DFT results

[HSE] Rb2ZnSn (Cmcm): calculated smallest direct gap = 0.95 eV, calculated density = 3.65 g cm⁻³, decomposition energy (negative if stable) = -18 meV atom⁻¹
[HSE] F₆GaNaTl₂ (Fm-3m, no. 225): calculated smallest direct gap = 5.59 eV
[HSE] Ba₂O₆PoTi (R-3, no. 148): calculated smallest direct gap = 3.36 eV
[HSE06+D3] CuTe₂Y (P2/m, no. 10): calculated smallest direct gap = 1.08 eV, calculated density = 6.43 g cm⁻³, decomposition energy (negative if stable) = 25 meV atom⁻¹
[HSE] O₇P₂Sn (R-3, no. 148): calculated smallest direct gap = 6.70 eV
[HSE] HKSiSn (P3m1, no. 156): calculated smallest direct gap = 1.71 eV
[HSE] HgI₄Zn (I-4, no. 82): calculated smallest direct gap = 2.67 eV, calculated E_g^SOC = 2.32 eV
[r²SCAN] Na4C2N4H2(CN2) (C2): calculated smallest direct gap = 3.50 eV
[HSE] hexagonal In₂S₄Zn (P3m1, no. 156): calculated smallest direct gap = 1.07 eV; vs measured: In2S4Zn (hexagonal, P63mc): band gap 2.5 eV (powder, 300 K, UV-Vis diffuse reflectance)
[HSE] Ba₃Ga₂Se₆ (C2/c, no. 15): calculated smallest direct gap = 2.93 eV
[HSE] LaHI2 (R3m): calculated smallest direct gap = 4.01 eV, calculated E_g^SOC = 3.85 eV
[HSE] Hg3ZrTe2Br6 (P21/c): calculated smallest direct gap = 3.20 eV
[HSE] CaGePb₂S₄ (R-3m, no. 166): calculated smallest direct gap = 1.23 eV
[HSE] ClITl (P4/nmm, no. 129): calculated smallest direct gap = 1.92 eV
[HSE] Cs₂O₄S (P-3m1, no. 164): calculated smallest direct gap = 6.67 eV
[HSE] AlAs₂LiO₇ (C2, no. 5): calculated smallest direct gap = 5.70 eV